- Pb4HfZrSn2O12 (Amm2): MACE-MPA-0 (machine-learned potential) average volume per atom 14.6 A^3/atom
- Ti2N (I4_1/amd): LDA average volume per atom 12.0 A^3/atom [observed: volume = 12.58 Å³/atom (diffraction)]
- MoW2GeSi5 (Cm): PET-OMAD-S (machine-learned potential) average volume per atom 13.6 A^3/atom
- Y4CaCdSe8 (F-43m): r2SCAN average volume per atom 29.8 A^3/atom